First-principles data

r2SCAN+rVV10 gives Bi1 Na1 Sn2 Te4 [#10] a formation energy per atom of -0.43 eV atom⁻¹. r2SCAN+rVV10 predicts that Be1 Na1 P1 [#194] has a formation energy per atom of -0.58 eV atom⁻¹. r2SCAN predicts that alpha-B$_6$O has a formation energy per atom of -0.75 eV atom⁻¹. optB86b-vdW predicts that Au1 Sb1 Te3 [#160] has a formation energy per atom of -0.05 eV atom⁻¹. r2SCAN gives In1 P1 S4 [#82] a formation energy per atom of -0.49 eV atom⁻¹. r2SCAN+rVV10 predicts that La1 Se2 [#14] has a formation energy per atom of -2.04 eV atom⁻¹. r2SCAN predicts that C1 N2 Sr1 [#140] has a formation energy per atom of -0.95 eV atom⁻¹. As measured, C1 N2 Sr1 (phase not stated) has a formation enthalpy of -72.5 kcal/mol (298 K). r2SCAN predicts that In1 Na1 Te3 Zn1 [#9] has a formation energy per atom of -0.67 eV atom⁻¹. r2SCAN predicts that TlSeH [P21/m] has a formation energy per atom of -0.25 eV atom⁻¹. r2SCAN+D4 predicts that N1 O4 Y1 [#59] has a formation energy per atom of -1.80 eV atom⁻¹. r2SCAN predicts that B1 Ta1 Ti1 [#63] has a formation energy per atom of -0.54 eV atom⁻¹. vdW-DF3-opt2 gives Br2 Ir1 O1 [#71] a formation energy per atom of -0.37 eV atom⁻¹. r2SCAN predicts that H1 Ni1 Sb1 Ti6 [#25] has a formation energy per atom of -0.32 eV atom⁻¹. r2SCAN+rVV10 predicts that Ba1 F12 Pb3 [#8] has a formation energy per atom of -2.67 eV atom⁻¹. r2SCAN+rVV10 predicts that demicheleite-(Cl) (BiSCl) has a formation energy per atom of -0.80 eV atom⁻¹. In the lab, it shows a formation enthalpy of -208 kJ/mol (give or take 0.023, at 298 K, from decomposition pressures). r2SCAN+rVV10 gives Na2 Si1 Te4 Tl2 [#72] a formation energy per atom of -0.51 eV atom⁻¹. r2SCAN gives ZrGeSi [Cmcm] a formation energy per atom of -0.65 eV atom⁻¹. r2SCAN predicts that Ba1 Hg2 K1 Sn2 [#187] has a formation energy per atom of -0.44 eV atom⁻¹. r2SCAN+rVV10 gives Cs2TiF6 [P-3m1] a formation energy per atom of -3.60 eV atom⁻¹. LDA gives Ni1 Si1 Ta4 [#125] a formation energy per atom of -0.48 eV atom⁻¹. r2SCAN gives LiBF4 [I-4] a formation energy per atom of -3.16 eV atom⁻¹. Experiment gives LiBF4 (P3121) a formation enthalpy of -1838.4 kJ/mol (298 K). r2SCAN predicts that KNaPdTe2 [Cmc21] has a formation energy per atom of -0.88 eV atom⁻¹. r2SCAN gives As1 In5 Rb2 [#129] a formation energy per atom of -0.32 eV atom⁻¹. r2SCAN gives Be7SiN6 [R-3m] (no spin) a formation energy per atom of -1.23 eV atom⁻¹. r2SCAN+rVV10 predicts that Tl2MgCl2F2 [I4/mmm] has a formation energy per atom of -2.21 eV atom⁻¹. r2SCAN+rVV10 gives Cl6 Ge1 Sn2 [#14] a formation energy per atom of -1.11 eV atom⁻¹. r2SCAN+rVV10 gives Mn1 Sn3 Te4 [#221] a formation energy per atom of -0.30 eV atom⁻¹. r2SCAN+D4 gives Br1 F4 N1 O1 [#108] a formation energy per atom of -0.80 eV atom⁻¹. HSE06 predicts that Cu3 Sc1 Se3 [#148] has a formation energy per atom of -0.86 eV atom⁻¹. r2SCAN predicts that TlInPb2 [P4/mmm] has a formation energy per atom of 0.01 eV atom⁻¹. r2SCAN+rVV10 gives Cl3 La3 Si1 [#221] a formation energy per atom of -1.96 eV atom⁻¹. r2SCAN gives Ba1 Rh1 [#166] a formation energy per atom of -0.22 eV atom⁻¹.